{"compound": "rhombohedral Ga2PSb", "space_group": "R3m", "system": "(0001)-plane biaxial strain: -2.4%", "method": "PBEsol", "remark": "without LO-TO splitting", "highest-frequency Γ mode without LO–TO splitting [cm^-1]": 357}
{"compound": "TaPd2", "space_group": "Immm", "measured": "volume = 15.36 Å³/atom (diffraction)", "method": "SCAN+rVV10", "V/N [Å^3/atom]": 15.2}
{"compound": "Co2NiAl3", "space_group": "C2/m", "method": "HSE06", "average DOS within approximately ±0.2 eV of the Fermi level [states/eV per atom]": 0.220, "Hill shear modulus [GPa]": 99.17, "isotropic Young's modulus in the Voigt–Reuss–Hill (VRH) scheme [GPa]": 249.8, "Poisson's ratio (Voigt–Reuss–Hill average)": 0.260, "aggregate compressional wave velocity VP [km s⁻¹]": 7.091, "S-wave velocity of the polycrystalline material [km s⁻¹]": 4.040}
{"compound": "In4GaP5", "space_group": "I-4", "method": "HLE17", "harmonic mean of the directional hole effective masses [mₑ]": 0.190}
{"compound": "monoclinic AcLaTl2Se2S2", "space_group": "P2/m", "system": "+2.25% [010]/[100] shear strain", "method": "HSE06", "computed bandgap energy [eV]": 2.53}
{"compound": "NaAuBaSe2", "space_group": "P2/c", "system": "on the lattice of NaAuPbSe2", "method": "r2SCAN", "total (electronic + ionic) dielectric constant": 9.7}
{"compound": "SnSi4C2Ge3", "space_group": "Imm2", "method": "r2SCAN", "enthalpy of formation [eV/atom]": 0.28}
{"compound": "rhombohedral GaAl2B2P5", "space_group": "R3m", "method": "PET-MAD-S 1.6 (machine-learned potential)", "V/N [Å^3/atom]": 16.8}